MACE-MPA-0 (machine-learned potential) predicts that SnWO₅ [Pmc2₁] (remark: doubtful) has an incompressibility of 150 GPa.
PBE+D3 predicts that the (101̄0) face of wurtzite GaN (5.6 Å thick) (remark: doubtful: it includes the strain energy of another functional's geometry) has an E_surf of 1.78 J/m^2.
When bulk AgAlO2 (R-3m) is measured, the optical gap is 3.6 eV (powder, diffuse reflectance). HSE06@PBE predicts that the (112̄0) face of delafossite AgAlO₂ [R3̄m] (4.3 Å thick) has a calculated electronic band gap of 2.82 eV.
PBEsol gives the (110) face of CsYHgSe₃ [Cmcm] (4.1 Å thick) an electron affinity of 3.11 eV.
r2SCAN gives the (112̄0) face of NbGeCSi [P3m1] (7.3 Å thick) (remark: doubtful: it includes the strain energy of another functional's geometry) an E_surf of 1.13 J/m^2.
MACE-MPA-0 (machine-learned potential) predicts that a neutral interstitial oxygen atom in ZrSiC₂ [R3m] (28-site supercell, all Δμ = 0 relative to the elemental phases) has a formation energy E_f of -3.56 eV.
PBEsol predicts that substitutional scandium on the zirconium site in Ba₂ZrTaO₆ [Fm3̄m] (1/4 substitution) has a cell length a of 8.261 Å, a mean dopant-site bond length (CN = 6) of 2.126 Å and a relative change in volume per atom of -0.441 %.
PBE predicts that a neutral vacancy on the tantalum sublattice in TiTaC₂ [P4/mmm] (32-atom host supercell) has a N(E) within ~0.4 eV of EF of 0.271 states/eV per atom.
vdW-DF-cx gives the (100) face of IrCuAl₄ [I422] (9.1 Å thick) a N(E) within ~0.2 eV of EF of 0.377 states/eV per atom.
SevenNet-0 (machine-learned potential) gives Ga₃Al₂AsSb₄ [Imm2] an average volume per atom of 28.7 Å³ per atom.
vdW-DF predicts that SnPtS₄ [C2/m] has a conduction-band effective mass of 0.51 m_0.
MS2 predicts that a neutral Pb interstitial in rock-salt PbSe [Fm-3m] (32-atom cell, Pb-rich) (remark: doubtful) has a formation energy E_f of 2.81 eV.
r2SCAN gives the (112̄0) face of Hf₂Zr₂CN₃ [R3m] (4.8 Å thick) a WF of 3.23 eV.
PBE gives Fe₂Co₃Ni₃ [P4̄m2] a N(E) within ~0.4 eV of EF of 0.883 states/eV per atom, a spin polarization near the Fermi level of -52.32 % and a largest atomic spin magnetic moment of 2.759 μ_B.
PBEsol predicts that the (001) face of Ti₂MoSi₆ [C222] (6.5 Å thick) has a N(E) within ~0.2 eV of EF of 0.861 states/eV per atom.
PBEsol predicts that substitutional sodium on the hafnium site in C15 HfW₂ [Fd3̄m] (1/8 substitution) has a N(E) within ~0.4 eV of EF of 0.616 states/eV per atom.
PBE predicts that a (11-20) film of VSe (about 7 Å thick) (remark: not the ground state) has a WF of 4.31 eV.
PBEsol gives ScLaBiFeO6 [R3] (remark: not the ground state) a Debye temperature from elastic wave velocities of 405.5 K.
PET-OMat-S (machine-learned potential) predicts that Mn substituting for Ti in Ti2CoNiSi8 [Cmmm] (1 in 4) has a substitution energy of 1.16 eV.
optB88-vdW gives a neutral vacancy on the tungsten sublattice in W₂AlN [P6₃/mmc] (32-site supercell, all Δμ = 0 relative to the elemental phases) (remark: doubtful: it includes the strain energy of another functional's geometry) a formation energy E_f of -0.13 eV.
HSE06 predicts that a neutral Si vacancy in diamond cubic Si [Fd-3m] (54-atom cell) (remark: doubtful: the step to a band edge, which was taken from another method's bands, may not hold here) has a calculated HOMO-LUMO energy gap ΔEHL of 0.170 eV.
r2SCAN gives substitutional platinum on the palladium site in CaPdBr₆ [R3̄] (1/4 substitution) a calculated largest Eg near the Fermi energy of 0.846 eV and a calculated HOMO-LUMO energy gap ΔEHL of 0.846 eV.
PW91 predicts that a (110) surface slab of InP (approx. thickness 8 Å, Al instead of the outermost In) has a N(E) within ~0.2 eV of EF of 0.287 states/eV per atom.
In experiments on SnTe (Fm-3m), the volume is 31.45 Å³/atom (diffraction). r2SCAN gives rock salt SnTe [Fm3̄m] an average volume per atom of 32.3 Å³ per atom.
PBE gives Hf4C3N [Pm-3m] a transverse sound velocity vt of the polycrystalline aggregate of 3.860 km/s and a Debye temperature from elastic wave velocities of 547.9 K.
PBE predicts that Al₆SbPAs₄ [Cm] has an avg. distance from Sb to its 4 NNs of 2.638 Å.
PBEsol gives the (001) face of InTaS₂Se₂ [P2₁/c] (12.7 Å thick) a calculated electronic band gap of 0.25 eV.
PET-OMAD-S+D3(BJ) (machine-learned potential) predicts that a two-dimensional structure of In₂SeS [R3m] (number of layers: 4) has an energy of cleavage of 0.50 J/m^2.
optB88-vdW predicts that the (100) surface of NiCu5 [C2/m] (8.2 Å film) has a N(E) within ~0.2 eV of EF of 0.455 states/eV per atom.
PET-OMAD-S (machine-learned potential) predicts that substitutional arsenic on the silicon site (site 2 of 2) in Ge₅Si [R3] (1/4 substitution) has a substitution energy of 0.39 eV.
PW91 gives substitutional nitrogen on the oxygen site (next to 3 In and 1 Mg) in InGaMgO₄ [R3m] (25% N-doped) a calculated largest Eg near the Fermi energy of 0.574 eV and a calculated HOMO-LUMO energy gap ΔEHL of 0.000 eV.
revTPSS gives a neutral vacancy on the aluminum sublattice (site 2 of 3) in WAl₅ [P6₃22] (in the aluminum-rich limit, using a cell of 36 atoms) (remark: doubtful: it includes the strain energy of another functional's geometry) a formation energy E_f of 2.38 eV.